Formula; Space group; System; Functional; Remark; Result; expt.
ordered Sn₀.₇₅Ge₀.₂₅; C2/m; +0.75% uniaxial strain along [100]; PBEsol; -; average volume per atom 25 Å^3/atom; -
TaVO5; Pmm2; -; LDA; -; "length of lattice vector a 3.688 Å; b 6.887 Å; lattice parameter c 6.037 Å; mass per unit volume 6.756 g/cc; ⟨dNN⟩ 1.829 Å"; -
InB₇P₈; Pmm2; at 6 GPa; LDA; -; electronic density of states near the Fermi level (within about 0.4 eV) 0.096 states/eV per atom; -
ordered Cd₀.₅Zn₀.₅O; Pmc2₁; +1.5% biaxial strain in the (010) plane; PET-OMat-S (machine-learned potential); -; average volume per atom 15 Å^3/atom; -
CaAl₂; I4/mmm; on the lattice of CaCd2; PBE; doubtful; electronic density of states near the Fermi level (within about 0.2 eV) 0.450 states/eV per atom; -
ordered W₀.₅Mo₀.₅N; P-3m1; -; PW91; doubtful: it includes the strain energy of another functional's geometry; formation energy from the elements -0.3 eV per atom; -
Cs2Se; P63/mmc; -; PBE; -; average electron effective mass 0.26 m0; -
monoclinic HfO2; P21/c; +3.6% shear strain between [001] and [010]; PBE; -; "direction-averaged hole mass mh (harmonic mean) 2.463 m0; strain energy per atom 4.285 meV atom⁻¹; shear stress component 3.235 GPa"; -
Na₂Si₂O₅; Ccc2; -; HSE06@PBE; -; calculated band-gap energy 6.1 eV; -
Cd₂Hg₂SeTe₃; Pmm2; -; SevenNet-0 (machine-learned potential); -; formation energy from the elements -0.3 eV per atom; -
RbAgAu6S4; Cm; +1% uniaxial strain along [010]; PET-OMat-S (machine-learned potential); -; average volume per atom 28 Å^3/atom; -
ordered GaP₀.₂As₀.₈; I-4m2; -; LAK; -; average volume per atom 23 Å^3/atom; -
Li₂MnTa₃O₈; R3m; -; PBEsol; -; calculated band-gap energy 0.0 eV; -
NaLaSn₂O₆; I-42m; -; r2SCAN; -; formation energy from the elements -2.4 eV per atom; -
BeIBr; Ima2; -3.6% biaxial strain in the (001) plane; PET-MAD-S 1.6+D3(BJ) (machine-learned potential); -; average volume per atom 29 Å^3/atom; -
ordered Cd₀.₅Hg₀.₅S; P-4m2; -; LDA; -; bulk modulus 65 GPa; -
NiAgCu; P3m1; -; r2SCAN; -; calculated band-gap energy 0.0 eV; -
Lu₃Sc₅Te; P-62m; -; PBE; -; formation energy from the elements -0.3 eV per atom; -
Al₃NP₂; P3m1; -; PBE; -; "C44 44.35 GPa; Voigt-Reuss-Hill Poisson ratio ν_VRH 0.290; calculated Vickers hardness (empirical relation) 7.189 GPa; longitudinal wave velocity of the polycrystalline aggregate 7.981 km/s; speed of sound (shear waves, polycrystal) 4.340 km/s; Debye temperature derived from elastic moduli 558.7 K"; -
SnGeSi4; P3m1; -; PBEsol; -; formation energy from the elements 0.1 eV per atom; -
BaYAgCuO₅; P4mm; -; PET-OMat-S (machine-learned potential); -; average volume per atom 14 Å^3/atom; -
GaN; -; -; r2SCAN; -; average volume per atom 12 Å^3/atom; volume 11.52 Å³/atom (diffraction)
In₂AlAs₃; P3m1; -; PBEsol; -; "length of lattice vector a 4.205 Å; lattice parameter c 10.30 Å; mass per unit volume 5.066 g/cc; ⟨dNN⟩ 2.540 Å"; -
K₂CuBiBr₆; Fm-3m; at 4 GPa; RPBE; -; direction-averaged hole mass mh (harmonic mean) 0.355 m0; -